According to DFT-r2SCAN, a zirconium-on-titanium substitution (ZrTi) in titanium niobium boride TiNbB2 (Amm2) (1-in-7 replacement) has a lattice constant a of 3.110 Å, a lattice constant b of 3.309 Å, a lattice constant c of 8.714 Å, a mean distance from the doped site to its 7 nearest neighbours of 2.475 Å and a change in volume per atom of 1.932 %.
According to DFT-r2SCAN, cubic perovskite BaTiO3 has a volume of 12.9 Å³ per atom. When it is measured, the volume is 12.89 Å³/atom (diffraction).
According to DFT-PBEsol, FePd intermetallic (R-3m) has a volume of 13.3 Å³ per atom.
At the PET-OMat-S+D3(BJ) (machine-learned potential) level, BiSbSeTe2 (C2/m) shows a volume of 30.8 Å³ per atom.
According to DFT-r2SCAN, the strontium hafnium zirconium oxide Sr4HfZr3O12 (P4/m) (remark: doubtful: it includes the strain energy of another functional's geometry) has an energy of mixing from SrHfO3 and SrZrO3 in the I4/mcm structure of 0.319 meV/atom.
According to DFT-PBE, gamma-LiBO2 has a volume of 7.3 Å³ per atom. Experimentally, LiBO2 (P21/c) has a volume of 9.26 Å³/atom (diffraction).
At the LDA (VWN) level, B2 RuAl (Pm-3m) shows a density of states within about 0.4 eV of the Fermi level of 0.733 states/eV per atom.
At the DFT-PBE level, a lithium-on-nickel substitution (LiNi) in B2 NiAl (Pm-3m) (1-in-16 replacement) shows a substitution energy of 1.00 eV.